DFT (r2SCAN) run on alpha-MnSe finished: magnetization M = 0.00 μ_B/atom
DFT (r2SCAN) run on NH4AlGeO4 (space group Pna21) finished: mean atomic volume = 10.3 Å^3/atom
DFT (r2SCAN) run on WFeB (space group Pnma) finished: mean atomic volume = 10.5 Å^3/atom
DFT (r2SCAN) run on PtGa4 (space group Im-3m) finished: theoretical energy band gap = 0.00 eV
DFT (r2SCAN) run on TlTiS2 (space group P6_3/mmc, hexagonal) finished: E_f = -1.20 eV atom⁻¹
hybrid DFT (HSE06) run on Mg3MoO6 (space group R3, rhombohedral) finished: theoretical energy band gap = 3.85 eV
DFT (r2SCAN) run on V2CrGa (space group F-43m, cubic) finished: maximum atomic magnetic moment μ_max = 2.71 Bohr magnetons, magnetization = 0.21 T, unsigned degree of spin polarisation at E_F = 99 %
DFT (r2SCAN) run on Ni3Si2 (space group Pmmn, orthorhombic) finished: E_f = -0.44 eV atom⁻¹; vs observed: Ni3Si2 (Cmc21): formation enthalpy -55.5 kcal/mol, or -0.481 eV/atom (298 K)
r2SCAN+rVV10 run on K2NiF4-type Ba2ZrO4 finished: magnetization M = 0.00 μ_B/atom
DFT (r2SCAN) run on Sr2InIrO6 (space group C2/m, monoclinic) finished: mean atomic volume = 13.1 Å^3/atom
DFT (r2SCAN) run on LiO2 (space group Cmc2_1, orthorhombic) (remark: the magnetic order is undecided) finished: magnetization M = 0.33 μ_B/atom
DFT (r2SCAN) run on ScTiN2 (space group R-3m, rhombohedral), spin-orbit: if heavy finished: ω_log = 42.0 meV, r2SCAN London penetration depth λ_L in the clean limit, including any SOC correction = 41 nm, clean-limit coherence length (r2SCAN, with any SOC correction) = 339 nm, r2SCAN Fermi-surface spread of the superconducting gap Δ_k, including any spin-orbit correction = 50 %, product λ⟨ω²⟩ of EPC constant and mean square phonon frequency in r2SCAN, with any SOC correction = 1088 meV²
hybrid DFT (HSE06) run on Ca6SnS8 (space group Fm-3m, cubic) finished: theoretical direct band gap = 2.23 eV, ρ_calc = 2.81 g/cm3, E_compound − E_competing phases = 11 meV atom⁻¹
r2SCAN+U run on FeSbO4 (space group Cmmm, orthorhombic) finished: maximum atomic magnetic moment μ_max = 4.03 Bohr magnetons, magnetization = 0.00 T, E(lowest non-FM order) − E(FM) = -30 meV per magnetic atom
hybrid DFT (HSE06) run on Ba3(AsO4)2 (space group R-3m, rhombohedral) finished: mean atomic volume = 15.9 Å^3/atom; vs observed: volume 15.63 Å³/atom (diffraction)
DFT (r2SCAN) run on BaSr3Cu2O6 (space group Pmm2, orthorhombic) finished: ρ_calc = 5.69 g/cm3, E_compound − E_competing phases = 20 meV atom⁻¹, E_coh = 4.95 eV atom⁻¹
r2SCAN+rVV10 run on KZnInSbAs (space group Pnma, orthorhombic), (010)-oriented surface finished: γ_surf = 0.52 J/m2
r2SCAN+rVV10 run on CuAlOTe (space group P4/nmm, tetragonal) finished: theoretical energy band gap = 0.00 eV
DD-r2SCANH with spin-orbit coupling run on Ag2Ga2Te3Se (space group C2, monoclinic) finished: offset of the lowest direct gap above the band gap computed with DD-r²SCANH = 0.00 eV
hybrid DFT (HSE06) run on PdO2 (space group Pnma) finished: theoretical energy band gap = 1.96 eV
vdW-DF-cx run on K4Pd2PoSe2S (space group Cm, monoclinic) finished: ρ_calc = 4.60 g/cm3, E_compound − E_competing phases = 30 meV atom⁻¹
rev-vdW-DF2 run on ZrSe2 (space group R-3m) finished: magnetization M = 0.00 μ_B/atom
DFT (r2SCAN) run on Ba3LaAlSiO8 (space group Pc, monoclinic) finished: ρ_calc = 5.58 g/cm3, E_compound − E_competing phases = 25 meV atom⁻¹, E_coh = 6.24 eV atom⁻¹
phonons alone in r2SCAN, at 300 K run on Co2GaAs (space group Pmm2, orthorhombic), spin-orbit: if heavy finished: intrinsic (phonon-limited) resistivity ρ_e-ph at T = 300 K (r²SCAN plus SOC correction, if any) = 8.96 uOhm cm, electronic mean free path ℓ at T = 300 K from r²SCAN, with any spin–orbit coupling correction included = 13.1 nm